Simulation summary

With DFT (PBEsol), we obtain for Sc3Ti3P2As3Sb in Cm a calculated density of 5.202 g/cm^3, an average nearest-neighbor distance of 2.530 angstrom, a lattice parameter a of 16.16 angstrom, a lattice parameter b of 3.678 angstrom, a length of lattice vector c of 7.557 angstrom and a β (conventional cell) of 102.5 deg.

Calculations on monoclinic C₁₀H₁₀Br₄ in P2₁/c (under an applied pressure of 6 GPa) with r2SCAN+D3(BJ) yield a lattice parameter a of 6.235 angstrom, a lattice parameter b of 9.472 angstrom, a length of lattice vector c of 8.356 angstrom, a calculated density of 3.107 g/cm^3, an average nearest-neighbor distance of 1.280 angstrom and a shortest Br nearest-neighbour distance of 1.968 angstrom. As measured, C10H10Br4 (P21/c) has a = 6.97, b = 9.88, c = 9.235 Å (single crystal, 298 K, single-crystal X-ray diffraction, on the paper's own axes).

With r2SCAN meta-GGA, we obtain for In4NP2As in Pm (-2% biaxial strain in the (100) plane) a longest center-to-vertex distance in the As coordination polyhedron of 2.641 angstrom and a (100) out-of-plane strain of 1.165 %.

Calculations on orthorhombic Ti₅Co₆Nb in Cmmm (under an applied pressure of 8 GPa) with r2SCAN meta-GGA yield a longest center-to-vertex distance in the Co coordination polyhedron of 3.060 angstrom and a volume change of -4.293 %.

With DFT (PBEsol), we obtain for Ni2Si in Fm-3m (on the lattice of Pd2Si) a net magnetization of 0.00 μB per atom.

Calculations on VWAl in P3m1 with PBEsol+DMFT yield a maximum PM-phase persistent d-shell moment of 0.161 Bohr magnetons, a largest unscreened (instantaneous) d-shell local moment of 1.814 Bohr magnetons and a mass enhancement factor of 1.184.

With HSE06+BSE, we obtain for cubic As₄SnS₈ in F4̄3m (under an applied pressure of 4.5 GPa) a median energy of optical excitations of 3.948 eV.

With r2SCAN+D3(BJ), we obtain for rhombohedral SnBiPS₆ in R3 (biaxially strained by +1.5% in the (0001) plane) a computed electronic band gap of 0.76 eV.

With HSE06 hybrid DFT, we obtain for hexagonal TlY₂RbSe₄ in P6̄m2 (biaxially strained by -1% in the (112̄0) plane) a V/N of 29.5 A^3/atom.

Calculations on C4H8N3O4As in P1 (at 0.5 GPa) with r2SCAN+D3(BJ) (remark: doubtful) yield a lattice parameter b of 6.285 angstrom.

Calculations on cubic Laves phase Co₂Ta with r2SCAN meta-GGA yield a density of electronic states g(E) within roughly 0.2 eV on either side of the Fermi level of 0.779 states/eV per atom, a spin polarization near EF of 24.35 % and a maximum atom-resolved spin moment of 1.503 Bohr magnetons.

With LDA (VWN), we obtain for rhombohedral Pb₃MnO₈ in R3̄m a maximum atom-resolved spin moment of 2.573 Bohr magnetons.

With optB86b-vdW, we obtain for CaCu2Ga in R-3m a V/N of 18.7 A^3/atom.

Calculations on tetragonal Al₂NiMn in P4/mmm with MACE-MPA-0 (machine-learned potential) yield a V/N of 12.6 A^3/atom.

With r2SCAN meta-GGA, we obtain for Zr3Pt4P4 in I-42m a reciprocal of the direction-averaged inverse hole effective mass of 0.291 mₑ, a modulus of rigidity (Hill average) of 40.73 GPa, a modulus of elasticity (Hill average) of 110.5 GPa, a C11 of 166.3 GPa and a C12 of 111.5 GPa.

With DFT-LDA, we obtain for tetragonal Ta₇PbO₉ in P4/mmm a computed electronic band gap of 0.00 eV.

Calculations on Cu4NiSn in C2 with MACE-MPA-0 (machine-learned potential) yield a bulk modulus of 126 GPa.

Calculations on La3FeGaS7 in P63 (no spin) with r2SCAN meta-GGA (remark: doubtful: it includes the strain energy of another functional's geometry) yield a relative energy vs. the run started from ferromagnetic order of -331.7 meV per Fe atom.

Calculations on tetragonal C₄H₁₂Br₂CuN₂₀ in P4nc (keeping the C₄H₁₂Cl₂CuN₂₀ lattice) with r2SCAN+D3(BJ)-ATM yield a maximum atom-resolved spin moment of 0.692 Bohr magnetons.

With DFT (PBEsol), we obtain for tetragonal AlLiSe₂ in I4̄2d an enthalpy of formation of -1.05 eV/atom.

Calculations on tetragonal CuPtCo₅ in I4mm (applied [110]–[001] shear of +1.5%) with CHGNet 0.3.0 (machine-learned potential) yield an energy relative to the unstrained structure of 0.761 meV per atom and a σ_shear of 1.363 GPa.

With PBEsol+SOC, we obtain for tetragonal RhCs₃O₄ in I4/mmm a density of electronic states g(E) within roughly 0.2 eV on either side of the Fermi level of 0.532 states/eV per atom, a maximum atom-resolved spin moment of 0.883 Bohr magnetons and a magnitude of the largest atomic orbital magnetic moment of 0.001 Bohr magnetons.

Calculations on NbW2AlC2 in P63/mmc (on the lattice of ZrW2AlC2) with TM (remark: doubtful: the average over energy may be far from the value at the Fermi level itself, and can even change the other way) yield a density of electronic states g(E) within roughly 0.4 eV on either side of the Fermi level of 0.536 states/eV per atom.

Calculations on rhombohedral CoBaF₆ in R3̄m with PET-OMat-S (machine-learned potential) yield a lowest q = 0 optical phonon frequency ν_opt (minus sign if imaginary) of 59.51 cm^-1.